First-principles data

FeCuSb<sub>2</sub>O<sub>6</sub> (R3, #146) by DFT-r2SCAN (remark: doubtful: a reported test of magnetic order or of stability may not show what is said of it) => largest local spin magnetic moment μ<sub>spin</sub> 4.008 μ_B
orthorhombic YVO<sub>3</sub> by HSE12s => largest local spin magnetic moment μ<sub>spin</sub> 1.659 μ_B [experiment: ordered moment = 1.72 μB (low-temperature perovskite phase (below 75 K), single crystal, for V, neutron diffraction magnetic refinement)]
zircon-type YbVO<sub>4</sub> (110) surface, 4.9 Å thick by HISS => largest local spin magnetic moment μ<sub>spin</sub> 0.987 μ_B
Ni2PtF8, (001) film, about 8 Å thick (on the ordered crystal's own axes), with Cl for the outermost F by DFT-PBEsol => largest local spin magnetic moment μ<sub>spin</sub> 1.657 μ_B
RuCoPbO<sub>6</sub> (P312, #149) by HSE12s => largest local spin magnetic moment μ<sub>spin</sub> 1.772 μ_B
gamma-MnO<sub>2</sub> (C2/m, #12) by DFT-r2SCAN (remark: not the ground state) => largest local spin magnetic moment μ<sub>spin</sub> 2.651 μ_B [experiment: MnO2 (P42/mnm): ordered moment = 2.34 μB (for Mn)]
rhombohedral KNbO<sub>3</sub> (R3m, #160), In atom occupying a Nb lattice site (InNb), 1 out of 7 by r²SCAN-L => largest local spin magnetic moment μ<sub>spin</sub> 0.126 μ_B
double perovskite LiLa<sub>2</sub>MoO<sub>6</sub> by DFT-r2SCAN => largest local spin magnetic moment μ<sub>spin</sub> 0.555 μ_B